Simulation summary

SrAlSiN3 [P21] by r²SCAN => volume 12.2 Å³ per atom
MgPdAu4 [C2/m] by r²SCAN => volume 16.9 Å³ per atom
tetragonal CaGe$_3$ [I4/mmm, no. 139] by r²SCAN => volume 20.8 Å³ per atom
hexagonal ZnTi$_6$N$_4$ [P6$_3$/mmc, no. 194] by r²SCAN => volume 11.6 Å³ per atom
monoclinic Li$_2$HfSe$_3$ [C2/m, no. 12] by r²SCAN+rVV10 => volume 20.2 Å³ per atom
monoclinic Y$_6$Sb$_5$ [C2/m, no. 12] by r²SCAN => volume 31.6 Å³ per atom
cubic La$_{12}$Ni$_6$Te [Im$\bar{3}$, no. 204] by r²SCAN => volume 28.6 Å³ per atom
orthorhombic NiRhGe$_2$ [Pmc2$_1$, no. 26] by r²SCAN => volume 14.2 Å³ per atom
LiBO2 [I-42d] by r²SCAN => volume 7.1 Å³ per atom; vs experiment: LiBO2 (P21/c): volume = 9.26 Å³/atom (diffraction)
LiNbO3-type FeInO$_3$ [R3c, no. 161] by r²SCAN+U => volume 11.3 Å³ per atom; vs experiment: FeInO3 (P63/mmc): volume = 11.67 Å³/atom (296 K, diffraction)
tetragonal Ba$_4$Ta$_4$O$_{11}$ [P4/mmm, no. 123] by r²SCAN => volume 14.4 Å³ per atom
hexagonal CoNi [P$\bar{6}$m2, no. 187] by r²SCAN => volume 10.6 Å³ per atom
tetragonal ScInS$_3$ [I4$_1$/amd, no. 141] by r²SCANh => volume 23.3 Å³ per atom
CaNi4B [P6/mmm] by GGA-PBEsol => volume 12.0 Å³ per atom; vs experiment: volume = 12.68 Å³/atom (diffraction)
NiMnF6 [R-3] by HSE => volume 12.2 Å³ per atom
orthorhombic NaScHfO$_4$ [Pmc2$_1$, no. 26] by r²SCAN => volume 12.1 Å³ per atom
Ba3(BO3)P [P63/mmc] by r²SCAN+rVV10 => volume 22.0 Å³ per atom; vs experiment: volume = 22.13 Å³/atom (diffraction)
Sc3AlC2 [P63/mmc] by r²SCAN => volume 16.4 Å³ per atom
tetragonal TiFePd$_6$ [P4/mmm, no. 123] by r²SCAN => volume 14.6 Å³ per atom
ZrVFe [Amm2] by r²SCAN => volume 15.7 Å³ per atom
monoclinic Cd$_2$Ge$_2$Sb$_3$N [C2, no. 5] by r²SCAN => volume 25.7 Å³ per atom
tetragonal Fe$_5$Co$_4$ [I4/mmm, no. 139] by r²SCAN => volume 11.5 Å³ per atom
hexagonal lanthanum chloride [P6$_3$/m, no. 176], no spin by r²SCAN+rVV10 => volume 26.3 Å³ per atom
Ca2AlVO5 [Ima2] by r²SCAN => volume 11.9 Å³ per atom